DFT results

magnesium indium gallium telluride Mg$_4$InGa$_7$Te$_{16}$ (space group P1) by r2SCAN meta-GGA → theoretical band gap 0.94 eV
copper iron sulfide CuFeS$_2$ (space group P-4m2) by HSE06 hybrid DFT → theoretical band gap 1.49 eV [experiment: CuFeS2 (I-42d): band gap = 0.53 eV]